Computed values

formula; space group; case; method; remark; result; experiment
zinc tin nitride (ZnSnN2); R3m; (11-20) surface, 6.8 Å film; HSE06; -; electron affinity 5.01 eV; -
β-Sn-type indium antimonide; -; Hg replacing In, under -1% of biaxial strain in the (001) plane, 25% Hg; BLYP; -; N(E) within ~0.4 eV of EF 0.413 states/eV per atom; -
GaInMgO4 (11-20) surface; R3m; 8.4 Å film; HSE06; -; ionization potential (IP) 6.94 eV; -
Ti2W3 (100) surface; C2/m; 6.4 Å film; PBEsol; -; surface energy 3.58 J/m2; -
AsGa2N (11-20) surface; R3m; 5.4 Å film; PBEsol; -; calculated bandgap 0.34 eV; -
Cd3Na2S2Se2; Cmm2; -; PBEsol; -; conduction-band effective mass 0.14 m_0; -
alpha-lead(II) oxide; P4/nmm; sheet, 2 layers; LDA; -; ionization potential (IP) 4.61 eV; -
AuNiSn; I4/mmm; -; PBEsol; -; atomic volume 17.0 A^3/atom; -
Pb2W (0001) surface; P6222; 10.2 Å film; PBE; -; N(E) within ~0.2 eV of EF 0.915 states/eV per atom; -
AgNi (110) surface; Pm-3m; 17.0 Å film; PBEsol; -; "nearest-neighbor distance averaged over all atoms 2.568 Å; slab thickness d between the centres of the outermost atoms 15.49 Å; minimum atomic pair distance r_min 2.548 Å"; -
germanium nitride (Ge3N4); -; (0001) film, about 8 Å thick, with Sb for the outermost N; PBE; -; calculated direct gap Eg,dir 0.701 eV; -
ordered HgS0.5Se0.5; P3m1; neutral Se vacancy defect, 36-atom cell, from the pure elements; PBE+D3; doubtful: it includes the strain energy of another functional's geometry; E_form 2.07 eV; -
HfTiGe2Si2; F222; (110) surface, 6.5 Å film; PBE; -; workfunction 4.55 eV; -
ferroelectric sodium nitrite; -; C replacing O, 1 in 16; SevenNet-0 (machine-learned potential); -; ΔE_sub 2.79 eV; -
GeMoO3; -; sheet; rVV10; doubtful; N(E) within ~0.4 eV of EF 0.457 states/eV per atom; -
ordered Sr0.5Ca0.5H2 (100) surface; Pmn21; 3.7 Å film; optB88-vdW; -; calculated bandgap 3.55 eV; -
CdO2Pd (110) surface; Pmna; 3.5 Å film; PBEsol; -; ionization potential (IP) 5.50 eV; -
ordered PbS0.8Se0.2; R-3m; -; PBEsol; without LO-TO splitting; maximum zone-center phonon frequency (no LO-TO splitting) 231 cm-1; -
ordered GaTe0.5Se0.5; P3m1; sheet, 4 layers; PBE+D3(BJ); -; cleaving energy 0.34 J/m2; -
silver chromium diselenide (AgCrSe2); R3m; neutral F in an interstitial position, under +1% of biaxial strain in the (0001) plane, 28-atom cell, from the pure elements; r2SCAN; doubtful: it includes the strain energy of another functional's geometry; E_form -1.44 eV; -
Td-tantalum iridium telluride; -; sheet, 1 layer; r²SCAN+D3(BJ); -; formation enthalpy -0.32 eV atom⁻¹; -
Al5Cd2; I4/mmm; -; PBEsol; -; "unit cell dimension a 2.941 Å; unit cell dimension c 28.99 Å; theoretical density 4.765 g/cm^3; nearest-neighbor distance averaged over all atoms 2.875 Å; minimum atomic pair distance r_min 2.813 Å"; -
rock-salt AgCl; Fm-3m; (001) surface, 11.2 Å film; PBE0@PBE; -; calculated bandgap 3.38 eV; bulk AgCl (Fm-3m): band gap 3.25 eV
WMoSe2Te2; Pm; I substituting for Se (site 1 of 4), 12.5% I; rev-vdW-DF2; -; "unit cell dimension a 6.098 Å; length of lattice vector b 3.430 Å; unit cell dimension c 13.92 Å; average distance from the impurity site to the 3 nearest atoms 2.824 Å; change in average atomic volume 3.604 %"; -
hexagonal zinc telluride (11-20) surface; P63mc; 8.7 Å film; rev-vdW-DF2; -; calculated bandgap 1.88 eV; ZnTe (P63mc): optical gap 3.13 eV (nanostructure, 1.5 nm, (11-20) face, UV-Vis absorption)
AsCd2Cl (11-20) surface; P3m1; 4.4 Å film; PBEsol; -; surface energy 0.14 J/m2; -
BiSb5Se2Te7; Cm; sheet, 1 layer; rev-vdW-DF2; -; calculated bandgap 0.61 eV; -
HfSTe; -; Bi replacing Te in a sheet, 8.33% Bi; PBE; -; N(E) within ~0.4 eV of EF 0.260 states/eV per atom; -
BrSbSn2; R-3m; -; LDA; -; calculated bandgap 0.00 eV; -
Cu4Ni (001) surface; C2/m; 10.9 Å film; EAM (force field); -; surface energy 2.27 J/m2; -
InLiO (110) surface; P4/mmm; 4.1 Å film; WC; -; N(E) within ~0.2 eV of EF 0.227 states/eV per atom; -
Hf2N2O; I4/mmm; -; HSE06@PBE; -; "calculated maximum bandgap in the neighbourhood of the Fermi energy 3.157 eV; calculated energy gap between occupied and unoccupied states 3.157 eV"; -